formula & symmetry & case & method & remark & top optical phonon [cm-1] & experiment \\
\hline
rutile SnO2 & - & - & PET-OMAD-S (machine-learned potential) & without LO-TO splitting & 723 & highest zone-centre phonon 773 cm⁻¹ (rutile (cassiterite), Raman) \\
In2TeS4 & #12 & -1.5% biaxial strain in the (001) plane & LDA & without LO-TO splitting & 351 & - \\
MgSe & #216 & on the lattice of MgPo & PET-MAD-S 1.6+D3(BJ) (machine-learned potential) & without LO-TO splitting & 157 & - \\
TiIr & P4/mmm & - & PBEsol & without LO-TO splitting & 202 & - \\
ordered Sn0.5Ge0.5S2 & #82 & +3% biaxial strain in the (100) plane & r2SCAN & without LO-TO splitting & 386 & - \\
VSi2 & #70 & -1.5% biaxial strain in the (100) plane & HSE06 & without LO-TO splitting & 528 & - \\
BeZnCd4S6 & Cm & - & PBEsol & without LO-TO splitting & 502 & - \\
Fr2K3I2Br3 & C2/m & - & HSE06 & without LO-TO splitting & 143 & - \\
TiMo3S6Te2 & P3m1 & - & rVV10 & without LO-TO splitting & 417 & - \\
Pb2CuO4 & #139 & - & PBEsol & without LO-TO splitting & 588 & - \\
HfZrTi2S8 & #156 & - & r2SCAN+D3(BJ) & without LO-TO splitting & 378 & - \\
Ba2RuTlO6 & #225 & on the lattice of Ba2RuAlO6 & r2SCAN & without LO-TO splitting & 953 & - \\
GeTe2 & P3121 & - & PET-MAD-S 1.6 (machine-learned potential) & without LO-TO splitting & 229 & - \\
CoAu2CuSn2 & #71 & +1.5% uniaxial strain along [100], other dimensions held & PBEsol & not the ground state; without LO-TO splitting & 192 & - \\
LaHBrI & R3m & - & r2SCAN+D3(BJ) & without LO-TO splitting & 938 & - \\
alpha-GaTe & - & +3% uniaxial strain along [010] & r2SCAN+D3(BJ) & without LO-TO splitting & 283 & unstrained GaTe (monoclinic layered, C2/m): highest zone-centre phonon 283 cm⁻¹ (single crystal, 300 K, micro-Raman) \\
half-Heusler MgPtSb & - & +1% biaxial strain in the (110) plane, other dimensions held & PBEsol & without LO-TO splitting & 233 & - \\
Ga2AlP2As & #164 & at 6 GPa & HSE03 & without LO-TO splitting & 317 & - \\
antiperovskite Sr3PbO & Pm-3m & +2% biaxial strain in the (110) plane & vdW-DF2 & without LO-TO splitting & 221 & - \\
Pb2Fe2OS2F2 & I4/mmm & at 6 GPa & r2SCAN & without LO-TO splitting & 577 & - \\
ZrNb2Mo & #123 & - & PBEsol & without LO-TO splitting & 237 & - \\
SnGe2S6 & #43 & - & PBEsol & without LO-TO splitting & 425 & - \\
AlGa3N3P & #8 & - & r2SCAN & without LO-TO splitting & 606 & - \\
NbAs & I41md & +5.4% shear strain between [100] and [001] & N12 & without LO-TO splitting & 296 & NbAs (I41md): highest zone-centre phonon 268 cm⁻¹ (at room temperature, by Raman spectroscopy, on a single crystal) \\
Zr2AgAl & #47 & - & PBEsol & without LO-TO splitting & 287 & - \\
CoNi3Al2 & P2/m & - & MACE-MPA-0 (machine-learned potential) & without LO-TO splitting & 318 & - \\
B20 PtAl & #198 & +0.8% biaxial strain in the (111) plane & PBEsol & without LO-TO splitting & 343 & - \\
FrGe2F5 & #139 & - & PBEsol & without LO-TO splitting & 237 & - \\
RuPd5 & #189 & +3% uniaxial strain along [11-20], other dimensions held & PBEsol & without LO-TO splitting & 217 & - \\
Ta4CoSi & I422 & -0.8% uniaxial strain along [110] & r2SCAN & without LO-TO splitting & 439 & - \\
CdZn4S2Te3 & #160 & +1.6% biaxial strain in the (10-10) plane & HSE06 & without LO-TO splitting & 313 & - \\
ZnSiAs2 & #160 & at 4.5 GPa & r2SCAN & without LO-TO splitting & 463 & - \\